First-principles data

Crystal, Space group, Case, Functional, Remark, Result, experimental value
tetragonal Rb2HfClBr5, #107, "substitutional sulfur impurity at the bromine site (5-fold site), 1 in 20", HSE06, -, cell parameter a 7.792 angstrom; lattice parameter c 10.60 angstrom; mean distance between the dopant and the closest atom 2.447 angstrom; volumetric strain based on volume per atom 1.375 %, -
orthorhombic Sr2Au3AgGa4, #21, "substitutional indium impurity at the gold site (5-fold site), 1 in 9", r2SCAN, -, cell parameter a 6.395 angstrom; unit cell dimension b 6.393 angstrom; lattice parameter c 10.61 angstrom; mean distance between the dopant and its 5 nearest neighbours 2.771 angstrom; volumetric strain based on volume per atom 1.439 %, -
LiFeW2O8, C2/c, -, r2SCAN, not the ground state, cell parameter a 9.287 angstrom; unit cell dimension b 11.46 angstrom; lattice parameter c 4.891 angstrom, "a = 9.3, b = 11.43, c = 4.907 Å (monoclinic wolframite-type double tungstate, 300 K, powder X-ray diffraction, on the paper's own axes)"
monoclinic lanthanum vanadate, -, "substitutional tungsten impurity at the vanadium site, 1 in 4", HSE06, -, cell parameter a 6.806 angstrom; unit cell dimension b 7.291 angstrom; lattice parameter c 8.172 angstrom; mean distance between the dopant and its 4 nearest neighbours 1.796 angstrom; volumetric strain based on volume per atom 1.177 %, -
LaScNi2Ga2, P-3m1, -, r2SCAN, -, cell parameter a 4.275 angstrom; lattice parameter c 6.967 angstrom; density ρ 6.638 g/cm³; avg. NN distance r_NN 2.653 angstrom; shortest interatomic contact 2.469 angstrom, -
rhombohedral MgTi3N, #166, -, r2SCAN, -, cell parameter a 5.910 angstrom; lattice parameter c 7.235 angstrom, -
Cs2MgMnCl6, I4/mmm, -, r2SCAN, -, cell parameter a 7.204 angstrom; lattice parameter c 10.19 angstrom, -
tetragonal Mg4Rh5Ge, #123, -, r2SCAN, -, cell parameter a 3.060 angstrom; lattice parameter c 15.49 angstrom; density ρ 7.837 g/cm³; avg. NN distance r_NN 2.627 angstrom; shortest interatomic contact 2.575 angstrom, -
tetragonal Ru4Rh5, #139, -, r2SCAN, -, cell parameter a 8.049 angstrom; lattice parameter c 3.788 angstrom; density ρ 12.44 g/cm³; avg. NN distance r_NN 2.626 angstrom; shortest interatomic contact 2.578 angstrom, -
TiCu3Te3Se, R3m, -, r2SCAN, -, cell parameter a 8.295 angstrom; lattice parameter c 10.12 angstrom, -
hexagonal TiCoSi, #189, -, r2SCAN, -, cell parameter a 5.974 angstrom; lattice parameter c 3.704 angstrom, -
monoclinic W2MoAl8, #12, -, r2SCAN, -, cell parameter a 9.129 angstrom; unit cell dimension b 3.653 angstrom; lattice parameter c 10.02 angstrom, -
chalcopyrite magnesium silicon arsenide, -, "substitutional chlorine impurity at the arsenic site, 5% Cl", HSE06, -, cell parameter a 5.835 angstrom; lattice parameter c 11.01 angstrom; mean distance between the dopant and its 4 nearest neighbours 2.697 angstrom; volumetric strain based on volume per atom -0.018 %, -
orthorhombic CdHg2S2Se, #36, -, HSE06, -, cell parameter a 12.72 angstrom; unit cell dimension b 7.345 angstrom; lattice parameter c 6.920 angstrom; density ρ 6.748 g/cm³; avg. NN distance r_NN 2.573 angstrom; shortest interatomic contact 2.548 angstrom, -
rhombohedral V4Mo3, #166, "substitutional titanium impurity at the vanadium site (site 1 of 2), 1 in 16", r2SCAN, -, cell parameter a 4.302 angstrom; lattice parameter c 18.69 angstrom; mean distance between the dopant and its 14 nearest neighbours 2.838 angstrom; volumetric strain based on volume per atom 0.772 %, -
SrAg4In8, C2/m, -, r2SCAN, -, cell parameter a 11.68 angstrom; unit cell dimension b 10.05 angstrom; lattice parameter c 5.936 angstrom, -